First-principles data

At the DFT-LDA level, MoCrS4 (P-6m2) (+2.4% equibiaxial strain in (0001), other strain components zero) shows a wavenumber of the lowest-lying optical phonon at the Brillouin zone centre (negative if imaginary) of 37.65 1/cm.
According to DFT (PBE), SiGe (Pmma) has a polycrystalline shear wave velocity of 3.795 km/s and a Debye temperature ΘD from the average sound velocity of 444.6 K.
According to DFT (PBE), TiSi2O6 (C222) (on the lattice of HfSi2O6) has an average nearest-neighbor distance of 1.679 Å and a mean Ti-site bond distance (CN = 4) of 1.855 Å.
According to WC, HgTe (P3221) (at 0.5 GPa) has a mean atomic volume of 29 A^3/atom. Measurements on HgTe (F-43m) at ambient pressure find a volume of 33.70 Å³/atom (diffraction).
According to r2SCAN+rVV10, an ultrathin sheet of WSeTe (in-plane εxx = εyy = +1%) (remark: doubtful) has an electron affinity of 4.0 eV.
According to r2SCAN meta-GGA, In3GaN4 (Pm) (+1.2% shear strain between [010] and [100]) has a wavenumber of the lowest-lying optical phonon at the Brillouin zone centre (negative if imaginary) of 86.24 1/cm.
According to r2SCAN meta-GGA, ScPt3B (Pm-3m) (keeping the ScRh3B lattice) has an average nearest-neighbor distance of 2.218 Å and a mean Pt-site bond distance (CN = 2) of 2.048 Å.
At the DFT (PBE) level, PbTi2ZrO6 (P4/mmm) shows a D(E) averaged from about 0.2 eV below to about 0.2 eV above EF of 0.322 states/eV per atom.